Simulation summary

Formula  Space group  System  experiment  Theory  Remark  Result
orthorhombic BaLa2O4  No. 63  +0.75% [100] uniaxial strain  -  r2SCAN0  -  calculated lowest direct bandgap 5.111 eV
tetragonal YCuZnAl2  No. 107  -  -  PET-OMat-S (machine-learned potential)  -  bulk modulus K 83 GPa
1T-tantalum(IV) sulfide  No. 164  -  TaS2 (Fmm2): volume 35.06 Å³/atom (diffraction)  SCAN+rVV10  -  volume per atom 19 Å³ per atom
CO2  Pnma  -  -  DD-r2SCANH  -  calculated band gap 12.1 eV
triclinic C16H4Cl4N4  No. 2  at a pressure of 0.5 GPa  -  rVV10  doubtful  hole eff. mass (directional harmonic avg.) 1.259 m₀
Ga3Al5N7Sb  P3m1  -  -  r2SCAN  -  reflectivity at 589 nm 12.39 %; index of refraction at 589 nm 1.223; imaginary part of the refractive index at 589 nm 0.801; index of refraction at 193 nm 2.330; imaginary part of the refractive index at 193 nm 0.861
triclinic C2H6N10O2  No. 2  +1% equibiaxial strain in (001)  -  r2SCAN+D3(BJ)  -  ΔE vs. the undeformed cell 0.323 meV atom⁻¹; average in-plane normal stress (+ tensile, − compressive) 0.577 GPa
rhombohedral ordered Cd0.25Zn0.75S0.75Se0.25  No. 160  -  -  PBEsol  -  volume per atom 17 Å³ per atom
orthorhombic Nb3VO8F4  No. 25  in the TaNb3O8F4 lattice  -  GW (G0W0 from r2SCAN)  -  calculated band gap 3.1 eV
trigonal Co3Pt2  No. 164  -1.5% equibiaxial strain in (0001)  -  PBEsol+DMFT  -  calculated band gap 0.0 eV
CdMn2GeO6  R3  -  -  r2SCAN  -  magnetic moment 0.2 μB per atom
orthorhombic Ti6Co5Ir  No. 71  -  -  MACE-MPA-0 (machine-learned potential)  -  volume per atom 14 Å³ per atom
tetragonal ZrGeO4 (zirconium germanate)  No. 115  -  -  r2SCAN  -  calculated band gap 1.7 eV
Cd3S2Te  P-3m1  -  -  CHGNet 0.3.0 (machine-learned potential)  -  volume per atom 24 Å³ per atom
Hf2TiN  Cmmm  on the lattice of Hf2ZrN  -  HSE12s  -  DOS within ~0.2 eV of EF 0.440 states/eV per atom; mean Fermi speed 4.014 10⁵ m/s
hexagonal Pd2Sn3  No. 194  -4.5% equibiaxial strain in (10-10)  -  r2SCAN  -  cell parameter along the c axis 12.54 Å; density ρ 9.078 g/cm3; average nearest-neighbour interatomic distance 2.709 Å; shortest Sn–X distance (X in the first shell) 2.676 Å; maximum first-shell Sn–neighbour separation r_max 3.608 Å; (10-10) out-of-plane strain 6.063 %
monoclinic CoSbS3  No. 12  -  -  HSE06  -  calculated band gap 0.0 eV
Cu4Hg2SiGeS4Se4  P1  -  -  N12-SX  -  calculated lowest direct bandgap 1.052 eV
tetragonal CHN  -  at a pressure of 1.5 GPa  -  vdW-DF-cx  -  calculated lowest direct bandgap 5.901 eV
Ge2Ga2Te5  P-3m1  -  -  LDA  -  DOS within ~0.2 eV of EF 0.353 states/eV per atom
tetragonal MnS (manganese(II) sulfide)  No. 136  at a pressure of 7.5 GPa  MnS (α, Fm-3m) at ambient pressure: ordered moment 5 μB (for Mn, 4.2 K)  PBEsol  -  maximum spin magnetic moment on a single atom 2.949 μB
monoclinic NbPt2Se4STe  No. 8  -  -  HLE17  -  DOS within ~0.2 eV of EF 0.297 states/eV per atom
cubic Sr2ZrSnO6  No. 225  -  -  LDA+U  -  calculated band gap 4.3 eV
monoclinic Mg2AgGaSeS3  No. 8  -  -  LDA  doubtful: it includes the strain energy of another functional's geometry  formation energy per atom -1.0 eV per atom